Computed values

With SCAN+rVV10, we obtain for a (10$\bar{1}$1) slab of MgMn$_2$F$_6$ (magnesium manganese fluoride) (R$\bar{3}$) (t$_{film}$ = 9.2 Å) a maximum local spin moment of 4.604 Bohr magnetons. Calculations on a sheet of VPtSSe3 (Cm) (1 layer) with rVV10 yield a maximum local spin moment of 1.056 Bohr magnetons. Calculations on a Nb dopant on a Si site (NbSi) in thortveitite-type In$_2$Si$_2$O$_7$ (25% Nb-doped) with DFT-PBEsol (remark: doubtful: differences from other cells or methods may come from unequal k-meshes, smearings or other settings) yield a maximum local spin moment of 0.123 Bohr magnetons. With DFT-HSE06, we obtain for a fergusonite GdNbO$_4$(0 1 0) slab (t$_{film}$ = 11.0 Å) a maximum local spin moment of 6.937 Bohr magnetons. Calculations on intermetallic MoRu$_2$Co (P$\bar{6}$m2) with HISS (remark: doubtful: the run may have ended in a false, metastable or unconverged electronic or spin state) yield a maximum local spin moment of 2.490 Bohr magnetons. With DFT-HSE06, we obtain for a (1 0 0) slab of Mg$_2$MnSe$_3$ (magnesium manganese selenide) (Imm2) (t$_{film}$ = 4.2 Å) (remark: not the ground state) a maximum local spin moment of 4.500 Bohr magnetons. Calculations on a Rb substitutional on Ba in Ba₂LaRuO₆ (P1̄, No. 2) (1/6 substitution) with HISS (remark: not the ground state; doubtful: differences from other cells or methods may come from unequal k-meshes, smearings or other settings) yield a maximum local spin moment of 1.978 Bohr magnetons. Calculations on the (001) surface of MnTiF6 (Fm-3m) (15.8 Å film) with DFT-HSE06 yield a maximum local spin moment of 4.454 Bohr magnetons. With AM05, we obtain for BiCrF$_6$ (bismuth chromium fluoride) (R$\bar{3}$) a maximum local spin moment of 2.360 Bohr magnetons. Calculations on a N dopant on an O site (NO) (site 2 of 8) in SnGeSi$_2$O$_8$ (Pm) (6.25% N-doped) with DFT-r2SCAN (remark: doubtful) yield a maximum local spin moment of 0.604 Bohr magnetons. Calculations on UOS (P4/nmm) with PBEsol+SOC yield a maximum local spin moment of 1.491 Bohr magnetons and a max. abs. orbital moment on a single atom of 2.004 Bohr magnetons. Measurements on UOS (P4/nmm) find an ordered moment of 1.9 μB (for U, 4.2 K, neutron diffraction at liquid-helium temperature). Calculations on Na$_2$NiVF$_7$ (sodium nickel vanadium fluoride) (Imma) with r2SCAN+rVV10 (remark: not the ground state) yield a maximum local spin moment of 1.753 Bohr magnetons. With HISS, we obtain for a slab model of the (100) surface of GdVO$_4$ (gadolinium vanadium oxide) (thickness ~7 Å, Se replacing the outermost O atoms) a maximum local spin moment of 6.928 Bohr magnetons. Calculations on a slab model of the (110) surface of Mg$_2$Sc$_2$MnS$_6$ (magnesium scandium manganese sulfide) (approximately 10 Å thick, indexed in the ordered unit cell, with Se on the outermost S sites) with DFT-HSE06 yield a maximum local spin moment of 4.449 Bohr magnetons. Calculations on Ir$_2$YO$_6$ (iridium yttrium oxide) (P$\bar{3}$1m) with r2SCAN+rVV10 yield a maximum local spin moment of 0.746 Bohr magnetons. Calculations on CaFeOSe (P2$_1$) with revTPSS yield a maximum local spin moment of 3.260 Bohr magnetons. Experimentally, CaFeOSe (Cmc21) has an ordered moment of 3.52 μB (for Fe, 5 K, powder neutron diffraction).